Experimentally, Bi2Te2Se (alloy, R-3m) has a bulk modulus of 38.3 GPa (synchrotron powder diffraction). Within r2SCAN+rVV10, tetradymite-type Bi2Te2Se (R-3m) is found to have a bulk modulus of 30 GPa. Ga4SnSb2Te (I-42m) was studied in r2SCAN's bands fitted to HSE06's (with spin-orbit coupling), where its band gap of the bands used, in HSE06 with spin-orbit coupling equals 0.52 eV. ErCu2Ga2 (P4/nmm) was studied in r2SCAN meta-GGA, where its energy of formation equals -0.47 eV/atom. TiTa (P4/nmm) was studied in DFT (PBEsol), where its energy of formation equals 0.07 eV/atom. Within r2SCAN meta-GGA, the Zn2GaO2N (190) surface (Cmc21) is found to have a surface energy of 1.42 J/m2. Within r2SCAN+rVV10, the (110) surface of Zn2TeS (P-4m2) is found to have a surface energy of 0.56 J/m2. Within r2SCAN meta-GGA, the MnIr2 (031) surface (Immm) is found to have a surface energy of 2.04 J/m2. Within r2SCAN meta-GGA, HfTaTc2 (Fm-3m) is found to have an energy of formation of -0.56 eV/atom. When CrAs (B31 (MnP type), Pnma) is measured, the density is 6.81 g/cm³. CrAs (P63/mmc) was studied in r2SCAN meta-GGA, where its density equals 6.31 g/cm³, its energy above competing phases equals -107 meV/atom, its cohesive energy equals 3.58 eV/atom and its states at Fermi level equals 0.32 per eV per atom. Within AMSET (on r2SCAN's bands), BiIn3S6 (P21/m) is found to have a mobility of electrons in the photodiode of 8.2 cm²/(V s) and a mobility of holes in the photodiode of 2.7 cm²/(V s). Within DFT (PBEsol), the ZrGe2 (131) surface (Cmcm) is found to have a work function of 4.30 eV. hexagonal YGaO3 (P63cm) was studied in r2SCAN meta-GGA, where its density equals 5.58 g/cm³, its energy above competing phases equals 38 meV/atom and its cohesive energy equals 6.09 eV/atom. Within r2SCAN meta-GGA, Zr2AlN (Cmcm) is found to have a density of 5.84 g/cm³, an energy above competing phases of 53 meV/atom, a cohesive energy of 6.15 eV/atom and a states at Fermi level of 0.37 per eV per atom. Within r2SCAN meta-GGA, tetradymite-type Hf2PTe2 is found to have a volume of 25.7 Å³/atom. La2Ni3ZnSi4 (P-4m2) was studied in r2SCAN meta-GGA, where its volume equals 16.5 Å³/atom. Within r2SCAN+rVV10, the Cu2SiSeS2 (011) surface (Imm2) (remark: may be polar) is found to have a surface energy of 0.59 J/m2. La3Rh4Ge4 (Immm) was studied in r2SCAN meta-GGA, where its energy of formation equals -0.99 eV/atom. In the lab, K2CO3 (P21/c) shows a formation enthalpy of -1151 kJ/mol, or -1.988 eV/atom (298 K, compiled standard value). K2CO3 (P63/mmc) was studied in rev-vdW-DF2, where its energy of formation equals -1.88 eV/atom. When CoSbS (Pbca) is measured, the band gap is 0.62 eV (single crystal, 10 K, absorption edge in optical conductivity). Within HSE06 hybrid DFT, CoSbS (P213) is found to have a computed least direct gap of 1.58 eV. As measured, Ca2Hf7O16 (R-3) has a volume of 12.21 Å³/atom (diffraction). Ca2Hf7O16 (R-3) was studied in r2SCAN, at 300 K with vibrations, where its volume at 300 K with vibrations by r2SCAN equals 12.31 Å³ per atom. Within r2SCAN meta-GGA, Mo3B (Cmcm) is found to have a volume of 13.2 Å³/atom. Within r2SCAN meta-GGA, ordered Mg0.5Cd0.5 (Pmma) is found to have a phonon-limited resistivity at 300 K of 6.5 μΩ cm. orthorhombic MgGeN2 (Pna21) was studied in r2SCAN meta-GGA, where its volume equals 11.7 Å³/atom. Ga2GeTe (I-42d) was studied in r2SCAN with spin-orbit coupling, where its inversion energy by r2SCAN (negative if inverted) equals 0.68 eV.